First-principles data

ordered In₀.₄Al₀.₆As (space group I4̄m2) | r2SCANh | calculated E_gap with SO coupling 1.79 eV | energy relative to competing phases 14 meV/atom
Ge₅P₆Se₁₈Sr (space group Pc) | HSE06 hybrid DFT | calculated E_gap with SO coupling 2.31 eV
ordered Zr₀.₇₅Ti₀.₂₅SnO₃ (space group R3m) | HSE06 hybrid DFT | calculated E_gap with SO coupling 3.47 eV | ρ 5.82 g/cm³ | energy relative to competing phases 152 meV/atom
BaCu₁₄O₈ (space group Pban) | r2SCAN+U | calculated E_gap with SO coupling 1.27 eV
Ag2HgSiTe4 (space group I-4), temperature: 600, carriers: holes, doping: 19 | r2SCAN's bands with HSE06's correction to the gap (with spin-orbit coupling) | calculated E_gap with SO coupling 0.91 eV
GeMn₂O₁₂Ti₃ (space group Cmmm) | r2SCAN+U | calculated E_gap with SO coupling 1.38 eV
Ba2ZnTeO6 (space group Fm-3m), temperature: 300, bands: hse06, carriers: electrons, doping: 19 | derived from HSE06 and from r2SCAN's bands fitted to HSE06's (with spin-orbit coupling) | calculated E_gap with SO coupling 2.75 eV [experiment: Ba2ZnTeO6 (12-layer polytype, R-3m): band gap = 3.52 eV (powder, UV-visible absorption)]
GePbSn₂Te₄ (space group Cm), temperature: 600, carriers: electrons, doping: 19 | r2SCAN meta-GGA | calculated E_gap with SO coupling 0.27 eV
Na6Cu3Ti2GeO12 (space group C2/m) | r2SCANh | calculated E_gap with SO coupling 2.53 eV | ρ 4.58 g/cm³ | energy relative to competing phases 50 meV/atom
Zn4Sn2SeS3Cl8 (space group P2/c), gap: HSE06, wavelength: 589, thickness: 500 | HSE06 (with r2SCAN's spin-orbit coupling added) | calculated E_gap with SO coupling 2.30 eV | calculated direct–fundamental bandgap difference ΔE_g with spin-orbit coupling (SOC) 0.31 eV
ordered Ba₀.₇₅Sr₀.₂₅ZrO₃ (space group Cmcm) | HSE06 hybrid DFT | calculated E_gap with SO coupling 4.83 eV
Au₄Ga₃O₈Rh (space group P6₃/mmc) | HSE06 hybrid DFT | calculated E_gap with SO coupling 1.04 eV
AlGa₂LiMg₆Te₉ (space group Cm) | HSE06 hybrid DFT | calculated E_gap with SO coupling 0.92 eV
LiAlW4Si7N16 (space group R3m) | HSE06 hybrid DFT | calculated E_gap with SO coupling 2.42 eV
AgAlBeMgTe₄ (space group I4̄) | HSE06 hybrid DFT | calculated E_gap with SO coupling 2.61 eV | energy relative to competing phases 20 meV/atom
galena (PbS), temperature: 300, bands: hse06, carriers: holes, doping: 19 | derived from HSE06 and from r2SCAN's bands fitted to HSE06's (with spin-orbit coupling) | calculated E_gap with SO coupling 0.32 eV [experiment: band gap = 0.41 eV (cubic, 298 K)]
AgBa₂BiO₁₂Ti₄ (space group Amm2) | r2SCANh | calculated E_gap with SO coupling 3.46 eV | ρ 6.35 g/cm³ | energy relative to competing phases 28 meV/atom
BiKO₆SrTe (space group P2₁), temperature: 300, bands: hse06, carriers: holes, doping: 19 | derived from HSE06 and from r2SCAN's bands fitted to HSE06's (with spin-orbit coupling) | calculated E_gap with SO coupling 2.59 eV
YZr9O20 (space group P1) | HSE06 hybrid DFT | calculated E_gap with SO coupling 2.19 eV
CdGa26P26S (space group R3m) | r2SCANh | calculated E_gap with SO coupling 2.12 eV | ρ 4.18 g/cm³ | energy relative to competing phases 18 meV/atom
PbS₅ (space group P2₁/m), temperature: 300, bands: hse06, carriers: holes, doping: 19 | derived from HSE06 and from r2SCAN's bands fitted to HSE06's (with spin-orbit coupling) | calculated E_gap with SO coupling 0.67 eV
Ca4ZrTi3Si4O20 (space group P-1) | PBE0 | calculated E_gap with SO coupling 5.68 eV | ρ 3.63 g/cm³ | energy relative to competing phases 7 meV/atom
Au₇Ga₃InO₁₄Rh₃ (space group P3̄) | HSE06 hybrid DFT | calculated E_gap with SO coupling 1.54 eV
Rb4LiSn8TeBr19 (space group P2) | HSEsol | calculated E_gap with SO coupling 1.78 eV | ρ 4.70 g/cm³ | energy relative to competing phases 31 meV/atom